Computed values

According to MACE-MPA-0 (machine-learned potential), SrPbCdO2ICl (space group Cm) has a volume per atom of 25.6 Å3/atom. According to DFT-r2SCAN, RbKAs2F8 (space group C2) has a volume per atom of 17.8 Å3/atom. According to SevenNet-0 (machine-learned potential), chalcopyrite magnesium silicon phosphide (-2% uniaxial strain along [110]) has a volume per atom of 21.1 Å3/atom. Experiment gives unstrained MgSiP2 (I-42d) a volume of 20.65 Å³/atom (diffraction). At the r2SCAN+D4 level, InAl2GaAsBi3 (space group Pm) shows a volume per atom of 30.7 Å3/atom. According to DFT-PBEsol, W2NbC2Si (space group Amm2) has a volume per atom of 12.4 Å3/atom. At the DFT-PBEsol level, Y4Sc2WO12 (space group P1) shows a volume per atom of 12.6 Å3/atom. At the vdW-DF-cx level, La2GaCu3O6 (space group C2/m) shows a volume per atom of 15.6 Å3/atom. At the rSCAN level, RbAgPo (space group P4/nmm) shows a volume per atom of 35.6 Å3/atom. According to DFT-r2SCAN, Y3In2Al (space group P4/mmm) has a volume per atom of 25.4 Å3/atom. At the DFT-HSE06 level, CrB-type niobium monoboride (space group Cmcm) shows a volume per atom of 11.3 Å3/atom. Measurements on it find a volume of 11.39 Å³/atom (diffraction). According to r2SCAN+rVV10, CaF2-type nickel disilicide has a volume per atom of 12.9 Å3/atom. Experimentally, NiSi2 (Fm-3m) has a volume of 13.17 Å³/atom (diffraction). At the DFT-r2SCAN level, Sr3Ca3CoCu2Al3 (space group Cm) (at 1 GPa) shows a volume per atom of 29.7 Å3/atom.